First-principles data

* MoO6W (P4/mmm), P = 10 GPa: PET-MAD-S 1.6 (machine-learned potential) V/N 13.1 Å3/atom
* Cu2S4SnZn (I-42m): CHGNet 0.3.0 (machine-learned potential) V/N 20.4 Å3/atom; vs experimental value: Cu2S4SnZn (I-4): volume 20.02 Å³/atom (293 K, diffraction)
* ZrNb3Si4 (Pmm2): PET-MAD-S 1.6 (machine-learned potential) V/N 16.6 Å3/atom
* CoPdGe2 (P21): MACE-MPA-0 (machine-learned potential) V/N 14.2 Å3/atom
* Ag5CuSn2 (Pmm2), uniaxial [100] strain of -1.2%: PET-MAD-S 1.6 (machine-learned potential) V/N 18.0 Å3/atom
* CsMn2P2 (I4/mmm), spins alternating (110) planes: DFT (PBEsol) V/N 20.9 Å3/atom; vs experimental value: CsMn2P2 (I4/mmm): volume 23.87 Å³/atom (diffraction)
* GaN3ScY (Imm2), P = 15 GPa: DFT (PBEsol) V/N 11.0 Å3/atom
* SiTi (Cmmm), +0.75% (001) biaxial strain: DFT (PBEsol) V/N 14.2 Å3/atom
* cubic CaF2, -0.5% (111) biaxial strain: DFT (PBE) V/N 14.1 Å3/atom; vs experimental value: unstrained CaF2 (Fm-3m): volume 13.50 Å³/atom (100 K, diffraction)
* HfMo2N6W3 (P-3m1), P = 16 GPa: RPBE V/N 10.1 Å3/atom
* GaAlAsSb (P3m1), +0.5% uniaxial strain along [1-100]: DFT (PBE) V/N 26.8 Å3/atom
* Ge2TaV (Pmm2): PW91 V/N 15.9 Å3/atom
* BaO3Ti (Amm2), -3% (001) biaxial strain: DFT (PBE) V/N 12.8 Å3/atom; vs experimental value: unstrained BaO3Ti (Amm2): volume 12.85 Å³/atom (diffraction)
* CoMnNiPd (Pmm2), +1.5% (100) biaxial strain: DFT (PBEsol) V/N 12.5 Å3/atom
* GaSe (I4/mcm), -2.4% uniaxial strain along [110]: DFT-LDA V/N 21.0 Å3/atom; vs experimental value: unstrained GaSe (P63/mmc): volume 24.24 Å³/atom (diffraction)
* AlBa2O6Os (Fm-3m): DFT (PBEsol) (remark: not the ground state) V/N 12.2 Å3/atom